Ba$_{7}$Sb$_{4}$O (space group C2/m), point defect V$_{Sb}$ (q = 0) (7-fold site), 36-atom cell by DD-RSH-CAM => calculated largest E$_{g}$ near the Fermi energy 0.628 eV, total spin magnetic moment of the cell 1 μB, maximum local spin moment 0.034 μB
V$_{2}$FeCoPtNi$_{3}$ (space group Imm2) by r²SCAN => magnetic moment per atom 0.79 μB per atom
SrSn$_{2}$ (space group P$\bar{3}$m1), point defect Ga$_{Sn}$, 1 in 18 by HSE06 => substitutional energy -0.12 eV
InMn$_{2}$Rh$_{3}$ (space group P4/mmm) by v2-sregTM => electronic density of states near the Fermi level (within about 0.4 eV) 0.648 states/eV per atom, spin polarization around the Fermi energy 60.28 %, maximum local spin moment 3.617 μB
wurtzite-derived Mg$_{2}$PN$_{3}$, point defect Sb$_{Mg}$, 6.25% Sb by r2SCAN+D3(BJ)-ATM => calculated largest E$_{g}$ near the Fermi energy 0.948 eV, calculated gap between the highest occupied and lowest unoccupied levels 0.948 eV [lab value: undoped Mg2PN3 (Cmc21): band gap = 5.0 eV (powder, diffuse reflectance)]
Mg3Cd2HgTe6 (space group Cm), Zn substituting for Mg (site 1 of 3), 1 in 9 by r²SCAN => lattice parameter a 17.00 Å, unit-cell edge length b 4.596 Å, lattice parameter c 10.93 Å, mean distance between the dopant and its 4 nearest neighbours 2.682 Å, relative variation of the volume per atom -0.877 %
BaZnOS (barium zinc oxysulfide) (space group P3m1), point defect Cl$_{O}$, 1 in 9 by HSE06 => calculated largest E$_{g}$ near the Fermi energy 3.132 eV, calculated gap between the highest occupied and lowest unoccupied levels 0.000 eV [lab value: undoped BaZnOS (Cmcm): band gap = 3.9 eV (powder, diffuse reflectance)]
SrAgIn2 (space group Cmcm), neutral Ag vacancy, 32-atom cell by HSE03 => electronic density of states near the Fermi level (within about 0.4 eV) 0.364 states/eV per atom